- Cr3 Mn3 O16 W2 [P1, #1]: HSE06 calculated band gap 1.92 eV
- Fr3K2AgSb2 [R-3m]: HSE06 calculated band gap 1.37 eV
- Ag1 S3 Sc1 Sr1 [P2_1/m, #11]: r2SCAN calculated band gap 0.99 eV
- C6H4N2O5 [P2_12_12_1, #19]: HSE06 calculated band gap 3.13 eV
- Fe8 Mn1 Y3 [R3m, #160]: r2SCAN calculated band gap 0.00 eV
- Ag1 Br6 Ce1 Li1 [P-31c, #163]: HSE06 calculated band gap 1.98 eV
- Cl2 O3 Si1 Sr2 [I4/m, #87]: HSE06 calculated band gap 6.69 eV
- C4H8BF4LiO [P2_1/c, #14]: HSE06 calculated band gap 7.56 eV
- As2 Ba5 O12 S2 [Pm, #6]: HSE06 calculated band gap 3.84 eV
- Au1 Co1 Se4 [P2/m, #10]: HSE06 calculated band gap 0.25 eV
- As1 Au5 [P4/mmm, #123]: HSE06 calculated band gap 0.00 eV
- F7 K1 Pb2 Rb2 [C2/m, #12]: HSE06 calculated band gap 4.89 eV
- Ba7Au3 [P63mc]: r2SCAN calculated band gap 0.00 eV
- F1 H5 N1 O4 P1 Sn1 [Pnma, #62]: HSE06 calculated band gap 3.68 eV
- O8 Rb3 Te2 Tl1 [P-3m1, #164]: HSE06 calculated band gap 3.46 eV
- argutite (GeO2): HSE06 calculated band gap 3.74 eV; vs experimental value: band gap 4.68 eV (rutile, 10 K, optical absorption)
- La2 Se4 Y1 [Cmcm, #63]: HSE06 calculated band gap 0.00 eV
- Ge1 La1 Rh1 Si1 [P2_1/m, #11]: HSE06 calculated band gap 0.00 eV
- Ga2 Hg1 I8 Pb1 [C2/m, #12]: r2SCAN+rVV10 calculated band gap 1.81 eV
- La2 O5 Zn2 [Pnma, #62]: r2SCAN calculated band gap 2.27 eV
- C14H18Cl4 [P2_1/c, #14]: HSE06 calculated band gap 5.36 eV
- HfTi4S8 [R-3m]: HSE06 calculated band gap 0.00 eV
- Cs2PuBr4 [I4/mmm]: HSE06 calculated band gap 0.90 eV
- Ba4 Mg1 O12 Re2 [R3m, #160]: r2SCAN calculated band gap 2.44 eV